First-principles data

orthorhombic Mg2ZnHgSTe3 (Pmm2), biaxial ε∥ = +1%, (001) plane / GLLB-SC / effective mass of electrons: 0.15 m0
monoclinic MnSnTa2O8 (C2/m), ferromagnetic (110) planes stacked antiferromagnetically / vdW-DF-cx / calculated energy band gap: 0.79 eV
trigonal SnNCl (P3m1), -2% strain applied along the [1-100] axis / PET-OMAD-S+D3(BJ) (machine-learned potential) / strain energy per atom: 2.479 meV atom⁻¹ / σ_uniaxial (tensile > 0): -2.412 GPa
orthorhombic BaPbZr2O6 (Pmm2), ε = +3% along [001], all other strain components zero / r2SCAN (remark: doubtful) / directional harmonic mean hole mass ⟨1/mh*⟩⁻¹: 1.892 m0
orthorhombic TaCrN2 (Imm2) / vdW-DF-cx / average volume per atom: 9.4 Å³ per atom
SiGe (P63/mmc) / GFN1-xTB (tight binding) / average DOS within approximately ±0.2 eV of the Fermi level: 0.461 states/eV per atom / Fermi-surface average of vF: 6.457 10⁵ m/s / shear modulus (VRH average): 35.15 GPa / isotropic Young's modulus in the Voigt–Reuss–Hill (VRH) scheme: 94.84 GPa / total energy with respect to the Imm2 structure: 380.3 meV atom⁻¹ / Poisson's ratio νH in the Hill approximation: 0.349
tetragonal Al4Sb2AsP (P-42m) / PBE / effective mass of electrons: 0.14 m0
monoclinic SnGe2N4 (P2_1/m) / WC / calculated energy band gap: 1.15 eV
orthorhombic PdPt (Imm2) / PBE / calculated energy band gap: 0.00 eV
orthorhombic Ba4NiNbO8 (Cmmm) / PBE+U / enthalpy of formation: -2.81 eV atom⁻¹
rocksalt scandium(III) nitride (Fm-3m) / CHGNet 0.3.0 (machine-learned potential) / bulk modulus B0: 171 GPa [observed: bulk modulus 221 GPa (powder, synchrotron XRD in a diamond anvil cell to 53.9 GPa)]
tetragonal RhCd2 (P4/mmm), biaxial ε∥ = +1.6%, (001) plane / MACE-MPA-0 (machine-learned potential) / strain energy per atom: 3.171 meV atom⁻¹ / mean in-plane stress σ∥ (positive = tensile): 1.421 GPa